First-principles data

1. Al2PbSb2O7 (#155): DFT (r2SCAN) shear modulus G 25 GPa, Young's modulus 66 GPa
2. CaZn2P2 (P-3m1): DFT (r2SCAN) shear modulus G 51 GPa, Young's modulus 124 GPa
3. olivine-type Mg2SiSe4: DFT (r2SCAN) shear modulus G 27 GPa, Young's modulus 68 GPa
4. CoSm2BaO5 (#71): r²SCAN+U shear modulus G 64 GPa, Young's modulus 165 GPa
5. AlGaZnTe4 (#82): r²SCAN+rVV10 shear modulus G 23 GPa, Young's modulus 57 GPa
6. AlZrAu2 (#225): DFT (r2SCAN) shear modulus G 20 GPa, Young's modulus 58 GPa
7. MnTi (#221): DFT (r2SCAN) shear modulus G 53 GPa, Young's modulus 133 GPa
8. SmCuO2 (R-3m): DFT (r2SCAN) shear modulus G 31 GPa, Young's modulus 87 GPa
9. TiNiH3 (Cmcm): DFT (r2SCAN) shear modulus G 71 GPa, Young's modulus 187 GPa
10. Ga5Ni3Sc2 (#36): DFT (r2SCAN) shear modulus G 47 GPa, Young's modulus 125 GPa
11. chalcopyrite CdGeAs2 (I-42d): r²SCAN+rVV10 shear modulus G 31 GPa, Young's modulus 80 GPa; vs lab value: shear modulus = 29.5 GPa, Young's modulus = 76.2 GPa
12. Zn3LiRbO4 (#8): DFT (r2SCAN) shear modulus G 44 GPa, Young's modulus 114 GPa